First-principles data

CoMn₂Ni (P4/mmm, No. 123) by PBEsol (remark: not the ground state) → crystallographic density Dx 9.193 g/cm3, mean nearest-neighbour (NN) spacing 2.419 Å, a-axis lattice constant 3.421 Å, unit-cell parameter c 3.511 Å, average Mn-site bond length (12 nearest neighbors) 2.440 Å
Ti₃Pb (Cmcm, No. 63) by r2SCAN → crystallographic density Dx 7.923 g/cm3, mean nearest-neighbour (NN) spacing 2.825 Å, a-axis lattice constant 5.799 Å, unit-cell parameter b 10.60 Å, unit-cell parameter c 4.785 Å, average distance d_avg from Pb to the 12 nearest atoms 2.980 Å
NaBiTe₂ (R3̄m, No. 166) by r2SCAN → crystallographic density Dx 6.125 g/cm3, mean nearest-neighbour (NN) spacing 3.183 Å, a-axis lattice constant 4.483 Å, unit-cell parameter c 22.76 Å, average Te-site bond length (6 nearest neighbors) 3.210 Å
TiPdIn (Cmcm, No. 63) by r2SCAN → crystallographic density Dx 8.586 g/cm3, mean nearest-neighbour (NN) spacing 2.771 Å, a-axis lattice constant 4.286 Å, unit-cell parameter b 11.44 Å, unit-cell parameter c 4.246 Å, average Ti-site bond length (13 nearest neighbors) 2.989 Å
ZrMo₂S₈ (P3̄m1, No. 164) by r2SCAN+D3(BJ) → crystallographic density Dx 3.232 g/cm3, mean nearest-neighbour (NN) spacing 2.200 Å, a-axis lattice constant 7.219 Å, avg. 1NN shell distance (S site) 2.182 Å
ZnRh₂ (Fd3̄m, No. 227) by r2SCAN → crystallographic density Dx 9.953 g/cm3, mean nearest-neighbour (NN) spacing 2.665 Å, a-axis lattice constant 7.127 Å, average Zn-site bond length (16 nearest neighbors) 2.987 Å
Ca3MgPNI2 (Pm) by r2SCAN → crystallographic density Dx 3.663 g/cm3, mean nearest-neighbour (NN) spacing 2.605 Å, a-axis lattice constant 6.889 Å, unit-cell parameter b 4.002 Å, unit-cell parameter c 7.741 Å, lattice angle β of the conventional cell 109.7 deg
CsPbSb (R3m) by r2SCAN → crystallographic density Dx 5.848 g/cm3, mean nearest-neighbour (NN) spacing 3.303 Å, a-axis lattice constant 4.610 Å, unit-cell parameter c 21.38 Å, average Pb-site bond length (3 nearest neighbors) 3.023 Å
BPS₄ (I222, No. 23) by r2SCAN+D3(BJ) → crystallographic density Dx 2.183 g/cm3, mean nearest-neighbour (NN) spacing 1.951 Å, a-axis lattice constant 5.233 Å, unit-cell parameter b 5.600 Å, unit-cell parameter c 8.826 Å, average B-site bond length (4 nearest neighbors) 1.934 Å; vs observed: density = 2.12 g/cm³ (α, orthorhombic, calculated from measured lattice parameters, X-ray), a = 5.25, b = 5.6, c = 9.04 Å (diffraction, on the paper's own axes)
Cd₄MgTe₅ (I4̄m2, No. 119) by r2SCAN → crystallographic density Dx 5.283 g/cm3, mean nearest-neighbour (NN) spacing 2.827 Å, a-axis lattice constant 4.629 Å, unit-cell parameter c 32.62 Å, average Te-site bond length (4 nearest neighbors) 2.832 Å
Na2Fe2OS2 (I4/mmm) by r2SCAN → crystallographic density Dx 3.509 g/cm3, mean nearest-neighbour (NN) spacing 2.313 Å, a-axis lattice constant 4.005 Å, unit-cell parameter c 14.03 Å, average S-site bond length (9 nearest neighbors) 2.789 Å; vs observed: a = 4.042, c = 14.073 Å (powder diffraction)
Pb₂HfSnO₆ (Imm2, No. 44) by r2SCAN → crystallographic density Dx 8.923 g/cm3, mean nearest-neighbour (NN) spacing 2.120 Å, a-axis lattice constant 5.478 Å, unit-cell parameter b 5.486 Å, unit-cell parameter c 10.00 Å, average Sn-site bond length (6 nearest neighbors) 2.084 Å
Pd₂In₃ (P3̄m1, No. 164), +2.4% uniaxial deformation along [0001] by r2SCAN → crystallographic density Dx 9.184 g/cm3, mean nearest-neighbour (NN) spacing 2.772 Å, longest center-to-vertex distance in the In coordination polyhedron 3.303 Å, avg. transverse strain εT -0.727 %
Na₂PbZnF₆ (Fm3̄m, No. 225) by r2SCAN → crystallographic density Dx 4.316 g/cm3, mean nearest-neighbour (NN) spacing 2.257 Å, a-axis lattice constant 8.732 Å, average Na-site bond length (12 nearest neighbors) 3.092 Å
In₄SeS₃ (Pm, No. 6) by r2SCAN+D3(BJ) → crystallographic density Dx 4.818 g/cm3, mean nearest-neighbour (NN) spacing 2.539 Å, a-axis lattice constant 6.778 Å, unit-cell parameter b 3.916 Å, unit-cell parameter c 8.541 Å, lattice angle β of the conventional cell 105.3 deg
MgCd₂CuO₄ (R3m, No. 160) by r2SCAN → crystallographic density Dx 5.657 g/cm3, mean nearest-neighbour (NN) spacing 2.032 Å, a-axis lattice constant 3.392 Å, unit-cell parameter c 33.30 Å, average Cu-site bond length (4 nearest neighbors) 1.991 Å
Li3Zn (P4/mmm) by r2SCAN → crystallographic density Dx 2.069 g/cm3, mean nearest-neighbour (NN) spacing 2.764 Å, a-axis lattice constant 2.962 Å, unit-cell parameter c 7.888 Å, average Li-site bond length (12 nearest neighbors) 2.951 Å
Nb₃VO₁₀ (Pm, No. 6) by r2SCAN+D3(BJ) → crystallographic density Dx 4.744 g/cm3, mean nearest-neighbour (NN) spacing 1.795 Å, a-axis lattice constant 6.534 Å, unit-cell parameter b 3.737 Å, unit-cell parameter c 7.023 Å, lattice angle β of the conventional cell 91.62 deg
Ti₃Ir₂NiZn₃ (P6̄2m, No. 189) by r2SCAN → crystallographic density Dx 10.04 g/cm3, mean nearest-neighbour (NN) spacing 2.547 Å, a-axis lattice constant 7.147 Å, unit-cell parameter c 2.926 Å, average Zn-site bond length (2 nearest neighbors) 2.423 Å
RbKPb₂S₃ (Cm, No. 8) by r2SCAN → crystallographic density Dx 4.515 g/cm3, mean nearest-neighbour (NN) spacing 2.823 Å, a-axis lattice constant 14.24 Å, unit-cell parameter b 4.381 Å, unit-cell parameter c 7.644 Å, lattice angle β of the conventional cell 101.5 deg
ReSSe (P3m1, No. 156) by r2SCAN+D3(BJ) → crystallographic density Dx 8.581 g/cm3, mean nearest-neighbour (NN) spacing 2.433 Å, average Re-site bond length (6 nearest neighbors) 2.447 Å
Ta₃V₂W (Cmmm, No. 65) by r2SCAN → crystallographic density Dx 14.21 g/cm3, mean nearest-neighbour (NN) spacing 2.721 Å, a-axis lattice constant 4.493 Å, unit-cell parameter b 13.54 Å, unit-cell parameter c 3.183 Å, average V-site bond length (8 nearest neighbors) 2.754 Å
Al2Hf2O7 (C2/m) by HSE06 → crystallographic density Dx 6.364 g/cm3, mean nearest-neighbour (NN) spacing 1.802 Å, a-axis lattice constant 7.511 Å, unit-cell parameter b 7.289 Å, unit-cell parameter c 5.238 Å, lattice angle β of the conventional cell 107.9 deg
Mg4Sb2O (I4/mmm) by HSE06 → crystallographic density Dx 4.417 g/cm3, mean nearest-neighbour (NN) spacing 2.386 Å, a-axis lattice constant 4.321 Å, unit-cell parameter c 14.37 Å, average Sb-site bond length (9 nearest neighbors) 3.011 Å